Simulation summary

crystal; space group; theory; heat of formation [eV per atom]; expt.
monoclinic SnHgAg2Te3S; Cm, #8; r2SCAN+rVV10; -0.17; -
rhombohedral Sn3CdCu2S8; R-3m, #166; r²SCAN; -0.53; -
rutile TiO2; P4_2/mnm, #136; r²SCAN; -3.31; formation enthalpy -945 kJ/mol, or -3.26 eV/atom (rutile, 298 K)
AgAuSe2; P21/c; r²SCAN; -0.12; -
orthorhombic SnS; Cmcm, #63; r2SCAN+rVV10; -0.29; SnS (Pnma): formation enthalpy -100 kJ/mol (298 K)
Ti4C3N; R-3m; r²SCAN; -1.25; -
orthorhombic HgY3Se2; Immm, #71; r²SCAN; -1.56; -
monoclinic Nb2Cu3K3Se8; C2/c, #15; r2SCAN+rVV10; -0.96; -
MgCdZn2Se4; I-42m; HSE; -0.97; -
orthorhombic NaSi2N3; Cmc2_1, #36; r²SCAN; -1.22; -
monoclinic SnAg2SeS2; Cc, #9; r²SCAN; -0.31; -
B2 RhSc; Pm-3m, #221; r²SCAN; -1.08; formation enthalpy -189 kJ/mol